(1 1 1) α-Sn surface, 11.5 Å film, hydrogen-capped
functional: AM05
ionization energy: 4.5 eV

(0 0 1) B1 KCl surface, 9.4 Å film
functional: AM05
ionization energy: 6.1 eV
experiment: KCl (Fm-3m): ionisation energy 8.6 eV (slow-electron absorption)